MACE-MPA-0 (machine-learned potential) run on YSc6InN8 [Pmm2, orthorhombic] finished: bulk modulus B_0 = 179 GPa
DFT (LDA) run on WC-type NbN, [0001] axis strained uniaxially by +0.5% finished: mean lateral strain ε_lat = -0.092 %
LDA (VWN) run on ordered Sc0.75Al0.25N [Pm-3m, cubic] finished: calculated lowest direct bandgap = 0.216 eV
DFT-PBE run on PbGe9 [Cm, monoclinic] finished: D(E) averaged from about 0.2 eV below to about 0.2 eV above E_F = 0.077 states/eV per atom
DFT-r2SCAN run on YCl3 [P6_3/m, hexagonal] finished: average electron effective mass = 1.26 m_e
DFT-PBEsol run on La11Ni4In9 [Cmmm, orthorhombic], +1.12% [001]/[010] shear strain finished: average nearest-neighbor distance = 2.983 Å, shortest In–neighbor distance in the first coordination shell = 2.937 Å, distance from indium to the furthest atom in its first coordination sphere = 3.781 Å
DFT-PBE run on Ba2Ag2PBi [P-6m2], +1.5% biaxial strain in the (11-20) plane, other dimensions held (remark: doubtful) finished: D(E) averaged from about 0.2 eV below to about 0.2 eV above E_F = 0.081 states/eV per atom
PET-OMat-S (machine-learned potential) run on Ba2TiRuO6 [P4/mmm], -1% biaxial strain in the (001) plane finished: volume = 13.0 Å³ per atom
DFT-r2SCAN run on β-Sn [I4_1/amd, tetragonal] (remark: without LO-TO splitting) finished: top zone-centre optical mode = 127 cm⁻¹ [measured: highest zone-centre phonon 132.5 cm⁻¹ (β-Sn, Γ5 mode, neutron scattering)]
revPBE run on Mn2Fe5Co [Amm2, orthorhombic] finished: D(E) averaged from about 0.2 eV below to about 0.2 eV above E_F = 1.036 states/eV per atom, spin polarization near the Fermi level = 44.41 %, maximum site-projected spin moment = 2.243 μB
DFT-PBEsol run on YZn [R-3m, rhombohedral] finished: D(E) averaged from about 0.2 eV below to about 0.2 eV above E_F = 1.176 states/eV per atom, average electron speed at the Fermi level = 3.403 10⁵ m/s, VRH shear modulus G = 23.93 GPa, Hill-averaged Young's modulus = 62.63 GPa, total energy with respect to the CsCl structure type = 245.4 meV atom⁻¹, Poisson's ratio (Hill) = 0.308
DFT-r2SCAN run on Ga2Cu [P4/mmm, tetragonal] finished: D(E) averaged from about 0.2 eV below to about 0.2 eV above E_F = 0.331 states/eV per atom, average electron speed at the Fermi level = 11.16 10⁵ m/s
DFT-r2SCAN run on brownmillerite Sr2In2O5 [Ima2] finished: volume = 15.7 Å³ per atom [measured: volume 15.46 Å³/atom (diffraction)]
RPBE run on InAlGa2N3P [Pm, monoclinic], -1% biaxial strain parallel to (001) finished: volume = 14.8 Å³ per atom
PET-OMat-S (machine-learned potential) run on Hf2ZrTiN4 [P2/m, monoclinic], -0.5% biaxial strain parallel to (001) finished: volume = 11.3 Å³ per atom
DFT-r2SCAN run on KLaHf2O6 [Pmm2, orthorhombic] finished: average electron effective mass = 0.67 m_e
DFT (LDA) run on Si-I, under an applied pressure of 1.5 GPa finished: a = 5.380 Å, volumetric mass density = 2.397 g/cm^3, average nearest-neighbor distance = 2.329 Å, ⟨d_NN⟩ (Si site, 4-fold coordination) = 2.329 Å [measured: Si (Fd-3m) at ambient pressure: a = 5.43 Å (298 K); Si (diamond cubic, Fd-3m) at ambient pressure: density 2329 kg/m³ (298 K)]
WC run on ordered Sc0.5In0.5N [P-3m1, trigonal] (remark: doubtful: it includes the strain energy of another functional's geometry) finished: formation enthalpy = -0.93 eV atom⁻¹
r2SCAN0 run on CSiO4 [I41md] finished: calculated bandgap energy = 8.25 eV
DFT-PBEsol run on Ge2SnTiO6 [P4/mmm, tetragonal] (remark: doubtful) finished: directionally averaged hole effective mass (harmonic mean) = 1.384 m_e
DFT-PBE run on WS2, two-dimensional crystal, biaxial in-plane strain ε = +2% finished: E_strained − E_unstrained = 10.38 meV atom⁻¹, mean normal membrane stress (tension positive) = 2.613 N/m
DFT-PBEsol run on RuO2 [P42/mnm], +2% biaxial strain in the (001) plane, other dimensions held finished: average nearest-neighbor distance = 1.967 Å, shortest Ru–neighbor distance in the first coordination shell = 1.967 Å, distance from ruthenium to the furthest atom in its first coordination sphere = 1.991 Å
SevenNet-l3i5 (machine-learned potential) run on β-NbRu finished: volume = 16.2 Å³ per atom [measured: volume 16.14 Å³/atom (diffraction)]
HSE06@PBE run on KClF4 [I4/mcm, tetragonal], at the lattice parameters of KBrF4 finished: calculated bandgap energy = 5.46 eV
rev-vdW-DF2 run on Ge2Ti2Te5 [P-3m1, trigonal], [11-20] axis strained uniaxially by +3% finished: mean lateral strain ε_lat = -0.872 %
DFT-PBE run on ordered Cd0.5Hg0.5Te [P3m1, trigonal], under an applied pressure of 1 GPa finished: volume = 35.4 Å³ per atom
PBE0@PBE run on CdI2 [R-3m, rhombohedral] finished: calculated lowest direct bandgap = 3.711 eV [measured: CdI2 (P63mc): smallest direct gap 3.8 eV (at an unstated temperature, by optical reflectivity, on a single crystal)]
GFN1-xTB (tight binding) run on ordered Si0.5Ge0.5 [Cm, monoclinic], +4.5% [010]/[001] shear strain finished: E_strained − E_unstrained = 5.205 meV atom⁻¹, shear stress component = 1.598 GPa
DFT-PBEsol run on NiPtO4, two-dimensional crystal, biaxial in-plane strain ε = +4% finished: E_strained − E_unstrained = 40.28 meV atom⁻¹, mean normal membrane stress (tension positive) = 6.149 N/m
DFT-PBEsol run on InGaAl2Sb4 [P3m1, trigonal], -3% biaxial strain parallel to (0001) finished: ε_⊥ (normal to the (0001) plane) = 1.512 %
PET-OMat-S (machine-learned potential) run on BiOBr [Pnma, orthorhombic], +0.75% biaxial strain parallel to (001) finished: E_strained − E_unstrained = 0.543 meV atom⁻¹, average in-plane stress (tensile positive) = 0.484 GPa
DFT (LDA) run on ScSiGeNbO8 [I-4m2, tetragonal] finished: volumetric mass density = 4.827 g/cm^3, average nearest-neighbor distance = 1.736 Å, a = 6.486 Å, unit cell dimension c = 5.995 Å, ⟨d_NN⟩ (Sc site, 8-fold coordination) = 2.174 Å